DFT results

Task: estimate the MACE-MPA-0 (machine-learned potential) result for Cu6AlGaPtO8 (F-43m, #216).
Answer: atomic volume 13 Å3/atom

Task: estimate the r²SCAN result for Sc3HfAg4 (I4/mmm) (I4/mmm order with 50% unlike pairs).
Answer: atomic volume 20 Å3/atom

Task: estimate the PET-MAD-S 1.6 (machine-learned potential) result for Hf3CdHg2Ga6 intermetallic (C2/m, #12) (external pressure of 6 GPa).
Answer: atomic volume 17 Å3/atom

Q: What does rev-vdW-DF2 give for Ta8SeS3 (I4mm, #107) (external pressure of 6 GPa)?
A: The atomic volume is 17 Å3/atom.

Q: What does MACE-MPA-0 (machine-learned potential) give for ScZrNO2 (I212121, #24)?
A: The atomic volume is 13 Å3/atom.

Task: estimate the BLYP result for NbCoPtAl intermetallic (F-43m, #216).
Answer: atomic volume 16 Å3/atom

Q: What does PBEsol give for MgFe2Pd9 intermetallic (I4/mmm, #139) (I4/mmm configuration, 56% heteroatomic pairs)?
A: The atomic volume is 14 Å3/atom.

Q: What does SevenNet-l3i5 (machine-learned potential) give for wurtzite-stannite Cu2HgGeS4 (external pressure of 8 GPa)?
A: The atomic volume is 19 Å3/atom.
In experiments on Cu2HgGeS4 (I-42m) at ambient pressure, the volume is 19.84 Å³/atom (diffraction).

Q: What does PET-OMat-S (machine-learned potential) give for TiPd2Ag4 intermetallic (C2/m, #12)?
A: The atomic volume is 17 Å3/atom.

Task: estimate the rSCAN result for MgPbSnS3 (P3m1).
Answer: atomic volume 23 Å3/atom

Task: estimate the PBEsol result for CeYCu4In2 intermetallic (P4/mmm, #123).
Answer: atomic volume 18 Å3/atom

Q: What does r2SCAN+D3(BJ) give for GaBiSe2Te (P3m1, #156) (+1.6% (0001) biaxial strain)?
A: The atomic volume is 27 Å3/atom.

Task: estimate the MACE-MPA-0 (machine-learned potential) result for CaMg3La2Pt4 intermetallic (C222, #21).
Answer: atomic volume 23 Å3/atom

Task: estimate the PBEsol+D3 result for CO2 (carbon dioxide) (P42/mnm, #136).
Answer: atomic volume 14 Å3/atom
As measured, CO2 (Pa-3) has a volume of 14.82 Å³/atom (150 K, diffraction).

Task: estimate the PBEsol result for CsCl-type MgY.
Answer: atomic volume 27 Å3/atom
In the lab, it shows a volume of 27.20 Å³/atom (diffraction).

Q: What does PET-OMat-S (machine-learned potential) give for SrEu4Ag5 intermetallic (P4/mmm, #123)?
A: The atomic volume is 29 Å3/atom.